Compound, Space group, System, Theory, Remark, Result, experiment
CdZn6O7, Imm2, "+2.4% biaxial strain in the (010) plane, other dimensions held", PBEsol, -, E_strain 12.21 meV/atom; average in-plane stress (tensile positive) 6.575 GPa, -
IrAuCd4Al2, R3m, -, r2SCAN, -, DOS within ~0.2 eV of EF 0.335 states/eV per atom, -
SrCaS2, P4/mmm, -, r2SCAN, -, incompressibility 56 GPa, -
2H-WSSe, -, +2% biaxial (0001) strain at constant perpendicular cell length, GFN1-xTB (tight binding), doubtful: it relaxed to a cell whose proportions differ from the given one's by over 8%, E_strain 9.577 meV/atom; average in-plane stress (tensile positive) 4.138 GPa, -
Ni2PI, Pmn2_1, -, PBE, -, DOS within ~0.2 eV of EF 0.603 states/eV per atom, -
GeSn7, P-43m, "uniaxial strain ∥ [110]: +1.6%, transverse dimensions constant", r2SCAN, -, DOS within ~0.2 eV of EF 0.058 states/eV per atom; E_strain 2.005 meV/atom; uniaxial stress σ (positive in tension) 1.287 GPa, -
MnMoAs2Cl2, Cm, "+2.4% biaxial strain in the (001) plane, other dimensions held", rev-vdW-DF2, -, nearest-neighbor distance averaged over all atoms 2.460 angstrom; smallest first-neighbour distance of arsenic 2.396 angstrom; longest As–neighbour distance in the first coordination sphere 2.617 angstrom, -
CaAl2Pb2, P-3m1, -, LDA, -, DOS within ~0.2 eV of EF 0.203 states/eV per atom, -
infinite-layer CaCuO2, -, -, SevenNet-l3i5 (machine-learned potential), -, mean atomic volume 12.0 A^3/atom, -
MnFeNi2P2, Pmn2_1, -, PBE, -, E_f -0.53 eV/atom, -
Bi2InGaO6, P-6m2, at 3 GPa, PBEsol, -, volumetric strain -1.925 %, -
AlCu, Pmmn, +3.6% biaxial strain in the (010) plane, EAM (force field), doubtful: it relaxed to a cell whose proportions differ from the given one's by over 8%, mean atomic volume 14.7 A^3/atom, unstrained AlCu (C2/m): volume 14.03 Å³/atom (diffraction)
CoNiSi2, P4/mmm, -2.4% biaxial strain in the (100) plane, PBE, -, DOS within ~0.2 eV of EF 0.548 states/eV per atom, -
wurtzite ZnSe, P6_3mc, -, PBEsol, -, mean atomic volume 22.3 A^3/atom, volume 22.39 Å³/atom (diffraction)
Zr4Ti2NbMoSi8, Cm, -2.4% uniaxial strain along [010], PBE, -, longest Mo–neighbour distance in the first coordination sphere 2.822 angstrom; average transverse strain 0.786 %, -
MoWSe4, P-6m2, -, PBE+D3(BJ), -, ρ_calc 8.325 g/cm³; nearest-neighbor distance averaged over all atoms 2.532 angstrom; cell length a 3.279 angstrom; lattice parameter c 12.76 angstrom; mean distance between the tungsten site and the 6 closest atoms 2.536 angstrom, -
BiMn2VO7, Cm, -, PBE, -, cell length a 7.353 angstrom; unit cell dimension b 7.123 angstrom; lattice parameter c 5.404 angstrom; ρ_calc 5.780 g/cm³; nearest-neighbor distance averaged over all atoms 1.860 angstrom; cell angle beta (conventional cell) 102.1 °, -
zinc-blende AlN, -, -, r2SCAN+rVV10, doubtful: it includes the strain energy of another functional's geometry, E_f -1.71 eV/atom, "AlN (hexagonal, P63mc): formation enthalpy -318 kJ/mol (298.15 K)"
W2MoN3, P-6m2, -2% biaxial strain in the (0001) plane, PBEsol, -, DOS within ~0.2 eV of EF 0.497 states/eV per atom; E_strain 18.87 meV/atom; average in-plane stress (tensile positive) -15.33 GPa, -
Y2AlSi2, Immm, uniaxial strain ∥ [010]: +4.5%, PBEsol, -, mean atomic volume 20.3 A^3/atom, unstrained Y2AlSi2 (Immm): volume 20.17 Å³/atom (diffraction)
Hg2Zn3S4Se, Imm2, under +4.5% shear between [100] and [010], PET-OMAD-S (machine-learned potential), -, E_strain 2.081 meV/atom; shearing stress 0.657 GPa, -
MgHgTe2, R3m, -, LDA, -, E_f -0.48 eV/atom, -
HfZrTiN3, P3m1, uniaxial strain ∥ [0001]: +0.5%, SevenNet-l3i5 (machine-learned potential), -, E_strain 0.242 meV/atom; uniaxial stress σ (positive in tension) 1.393 GPa, -
Ru2IrNi, Pmm2, uniaxial strain ∥ [100]: +1%, PET-OMat-S (machine-learned potential), -, mean atomic volume 13.4 A^3/atom, -
BaSrZr2O6, Pmm2, uniaxial strain ∥ [001]: +2.4%, LDA, -, calculated band gap 3.34 eV, -
La2BiAlO6, P-6m2, lattice parameters set to La2YAlO6 values, PBE, -, effective mass of electrons 0.60 m0, -
InGaPAs, R3m, under biaxial strain of +1.5% in the (0001) plane, PBE, -, lattice strain Δd/d0 of the (0001) planes -0.706 %, -
YSc2GaN4, C2/m, -, PBE0, -, calculated band gap 2.30 eV, -
InGaSb2, P3m1, -, PBEsol, -, min. optical phonon freq. at Γ (imag. as negative) 30.60 cm^-1, -
Ta2MoOs, Fm-3m, -, LDA, -, DOS within ~0.2 eV of EF 0.286 states/eV per atom; mean magnitude of the group velocity on the Fermi surface 5.170 10⁵ m/s, -
Zr4Fe6CoSi6, Im-3m, -, PBE, -, net magnetic moment μ 0.29 μB per atom, -
K2TaNbO6, Fm-3m, -, HSE06@PBE, -, calculated band gap 3.61 eV, KTa0.5Nb0.5O3 (alloy): band gap 3.6 eV